With DFT-r2SCAN, we obtain for Ba2AlTaO6 [P4/mmm] a lattice parameter a of 4.007 Å, a unit-cell edge length c of 8.017 Å, a ρ_calc of 7.465 g/cm3, a mean NN distance of 2.134 Å, a distance from aluminum to the closest atom in its first coordination shell of 2.003 Å and a distance from Al to its farthest first-shell neighbor of 2.032 Å.

With DFT-PBE, we obtain for CrTiC₂ [R3̄m] (remark: doubtful) a mean atomic volume of 9 Å^3/atom.

With HSE06@PBE, we obtain for ZnMgO₂ [P4/mmm] (under uniaxial strain of -3% in the [110] direction) a calculated energy band gap of 3.5 eV. Measurements on ZnMgO2 (alloy, P63mc) find a band gap of 4.5 eV (film).

Calculations on AlSb [F-43m] with GW (G0W0 from PBE) yield a calculated energy band gap of 1.7 eV. When it is measured, the band gap is 1.62 eV (cubic, 298 K).